Computed values

| Compound | Space group | System | Theory | Formation enthalpy [eV per atom] | observed |
|---|---|---|---|---|---|
| NiBe4B | R3m | - | r2SCAN | -0.18 | - |
| VMo | Cmmm | - | r2SCAN | -0.10 | - |
| SrGeB2O6 | P4cc, #103 | non-spin-polarized | r2SCAN | -2.49 | - |
| Ce3Mn2Ta2O12 | P1, #1 | - | PBE | -2.76 | - |
| BiThGeTaO8 | I-4, #82 | - | r2SCAN | -2.68 | - |
| Bi8B27O36F9 | P1, #1 | - | r²SCAN+rVV10 | -2.34 | - |
| ordered P2Br3Cl4 | P1, #1 | - | r²SCAN+D4 | -0.63 | - |
| NbSnSb | Fmmm, #69 | - | r2SCAN | -0.20 | - |
| K2CuAuBr6 | P21/c, #14 | - | r²SCAN+rVV10 | -0.98 | - |
| Cu2CrO5 | I41/a, #88 | - | r2SCAN | -1.22 | - |
| RbBaTaS4 | Pnma, #62 | - | HSEsol | -1.64 | - |
| Sr2Mn2O5 | Ama2, #40 | - | r²SCAN+U | -2.57 | - |
| CoTiO3 | R-3, #148 | - | r²SCAN+U | -2.51 | formation enthalpy = -1208 kJ/mol (298 K, Kubaschewski's thermochemical tables) |
| BaAl4S7 | Fmm2, #42 | - | r²SCANh | -1.55 | - |
| Sc2Be3C3 | P63/mmc, #194 | - | r²SCAN+rVV10 | -0.53 | - |
| scheelite-type LiBiF4 | - | - | PBE | -2.62 | - |
| Bi4MnS7 | C2/m, #12 | - | r2SCAN | -0.54 | - |
| Sr2CoO2Cl2 | I4/mmm, #139 | - | r2SCAN | -2.45 | - |
| GaOs2O6 | P42/mnm | - | PBEsol | -1.25 | - |
| YSnF7 | P21, #4 | - | r²SCAN+rVV10 | -3.54 | - |
| K2IF2 | I4/mmm, #139 | - | r²SCAN+rVV10 | -2.32 | - |
| PdClF | P21, #4 | - | r²SCAN+rVV10 | -1.04 | - |
| Cs2AgAu | Fm-3m | - | r²SCAN+rVV10 | -0.09 | - |
| MgZnBe4N4 | R3m, #160 | - | HSEsol | -0.92 | - |